Computed values

crystal & symmetry & case & functional & remark & result & experiment \\
\hline
In4SeS3 & Pm & - & DFT (PBEsol) & - & calculated band gap 0.67 eV & - \\
TiIn3N4 & Pm-3m & - & DFT (PBE) & - & heat of formation 0.03 eV atom⁻¹ & - \\
Li2TaSbO6 & R3 & at 9 GPa & r2SCAN meta-GGA & - & volume 9.9 A^3/atom & - \\
CoPtNi & P3m1 & - & DFT (PBEsol) & - & unit-cell edge length a 2.617 Å; c lattice constant 6.210 Å; density ρ 14.09 g/cm³; avg. NN distance r_NN 2.481 Å; minimum distance from Ni to its nearest neighbors 2.413 Å; distance from Ni to its farthest first-shell neighbor 2.649 Å & - \\
WMoTe4 & P-3m1 & - & DFT (PBE) & - & calculated lowest direct bandgap 0.943 eV & - \\
GaAlAsSb & P3m1 & - & DFT (PBE) & without LO-TO splitting & top zone-centre optical mode 311 cm^-1 & - \\
akimotoite (MgSiO3) & R-3 & - & DFT (PBE) & - & volume 9.1 A^3/atom & volume 8.75 Å³/atom (diffraction) \\
AuFeOTe & Cmme & ε_biax = -1.5% in the (001) plane & DFT (PBE) & - & maximum spin magnetic moment on a single atom 3.108 μ_B; elastic strain energy 4.748 meV atom⁻¹; average in-plane normal stress (+ tensile, − compressive) -2.757 GPa & - \\
In2NSb & Cm & - & DFT (PBE) & - & volume 25.0 A^3/atom & - \\
SnGeSc4Te8 & C222 & ε_biax = +3% in the (001) plane & DFT (PBE) & - & elastic strain energy 12.62 meV atom⁻¹; average in-plane normal stress (+ tensile, − compressive) 2.162 GPa & - \\
Sn2GeSi & R3m & -3% strain along the [0001] axis, no transverse cell relaxation & GFN1-xTB (tight binding) & - & elastic strain energy 7.708 meV atom⁻¹; uniaxial stress (tension positive) -2.864 GPa & - \\
Mo4S7Se & Cm & - & DFT (PBE) & - & calculated band gap 0.74 eV & - \\
wurtzite InP & P63mc & +4.5% uniaxial strain along [0001] & DFT (PBE) & - & elastic strain energy 16.68 meV atom⁻¹; uniaxial stress (tension positive) 4.565 GPa & - \\
TiRuO4 & P2_1/c & P = 10 GPa & rSCAN & - & magnetic moment per atom 0.33 μB/atom & - \\
In2B3Al3N8 & Pm & - & DFT (PBE) & - & volume 10.0 A^3/atom & - \\
ZnGeSi2N4 & I-4 & -3% uniaxial strain along [001], other dimensions held & DFT (PBEsol) & - & calculated band gap 0.00 eV & - \\
Lu3NbO7 & Cmcm & - & DFT (PBE) & doubtful & m_e* 1.71 mₑ & - \\
AuAgAl4 & Cccm & - & PET-OMat-S (machine-learned potential) & - & isotropic shear modulus μ (Hill approximation) 20.33 GPa; Hill-averaged Young's modulus 56.60 GPa & - \\
HfSiO4 & P-3m1 & at 2 GPa & HSE06@PBE & - & calculated lowest direct bandgap 5.389 eV & - \\
ZrTaSi2 & Pm & - & rSCAN & doubtful: it includes the strain energy of another functional's geometry & heat of formation -0.70 eV atom⁻¹ & - \\
MgZn5Te6 & R3 & - & DFT (PBEsol) & - & m_e* 0.10 mₑ & - \\
Mg2GeSiN4 & I-4 & P = 2.5 GPa & DFT (PBEsol) & - & unit-cell edge length a 4.638 Å; c lattice constant 8.184 Å; density ρ 3.874 g/cm³; avg. NN distance r_NN 1.847 Å; minimum distance from N to its nearest neighbors 1.752 Å; distance from N to its farthest first-shell neighbor 2.084 Å & - \\
SiO2 & P6_322 & ε_biax = +1.2% in the (10-10) plane & DFT-LDA & - & volume 15.0 A^3/atom & unstrained SiO2 (P3221): volume 12.57 Å³/atom (diffraction) \\
BaAgAs & P63/mmc & -3% biaxial strain in the (10-10) plane & HSEsol & - & calculated lowest direct bandgap 0.577 eV & - \\
InGaSe2 & P-6m2 & ε_biax = +1.6% in the (0001) plane & PET-OMAD-S+D3(BJ) (machine-learned potential) & - & volume 25.7 A^3/atom & - \\
InAl3Sb4 & Pmm2 & ε_biax = -0.75% in the (100) plane & DFT (PBE) & - & distance from In to its farthest first-shell neighbor 2.838 Å; strain component in the direction normal to (100) 0.474 % & - \\
KBiSn2O6 & P4/mmm & - & DFT (PBEsol) & - & volume 13.3 A^3/atom & - \\
TaNbFe4In2 & R-3m & +2.4% biaxial strain in the (0001) plane, other dimensions held & DFT (PBE) & doubtful & mean density of states in a window of roughly ±0.2 eV centred on E_F 0.226 states/eV per atom & - \\
Mg3ZnO4 & Cmmm & - & DFT (PBEsol) & - & softest optical mode frequency at q = 0 (negative if unstable) 152.8 cm^-1 & - \\
La2LuAlO6 & P-6m2 & - & r2SCAN meta-GGA & - & m_e* 0.45 mₑ & - \\
AlGaN2 & P3m1 & - & DFT-LDA & - & calculated lowest direct bandgap 3.052 eV & - \\
fluorite-type VH2 & - & - & DFT (PBEsol) & without LO-TO splitting & top zone-centre optical mode 1387 cm^-1 & - \\